Q: What does r2SCAN meta-GGA give for Pd5Se2 (C2/c, no. 15)?
A: The V/N is 16.4 Å³/atom.

Q: What does PET-OMat-S (machine-learned potential) give for TiMn2S4 (C2/m, no. 12)?
A: The V/N is 16.2 Å³/atom.

Task: estimate the r2SCAN meta-GGA result for ordered Cd0.6Zn0.4S0.6Se0.4 (Imm2, no. 44).
Answer: V/N 24.2 Å³/atom

Task: estimate the DFT (PBEsol) result for GaRhVTi (F-43m, no. 216).
Answer: V/N 14.1 Å³/atom

Experiment gives CoTiO3 (R-3) a volume of 10.31 Å³/atom (diffraction).
Q: What does MACE-MPA-0 (machine-learned potential) give for CoTiO3 (R-3)?
A: The V/N is 10.7 Å³/atom.

Q: What does PET-MAD-S 1.6 (machine-learned potential) give for LiCs2Sb (Cmcm, no. 63)?
A: The V/N is 43.5 Å³/atom.

In the lab, GeO2 (P42/mnm) shows a volume of 9.26 Å³/atom (diffraction).
Q: What does r2SCAN meta-GGA give for β-cristobalite-type GeO2 (I-42d) (remark: doubtful: two programs disagree under PBEsol)?
A: The V/N is 16.0 Å³/atom.

Task: estimate the SG4 result for Al8Pt4RhIr (P2/m, no. 10).
Answer: V/N 15.0 Å³/atom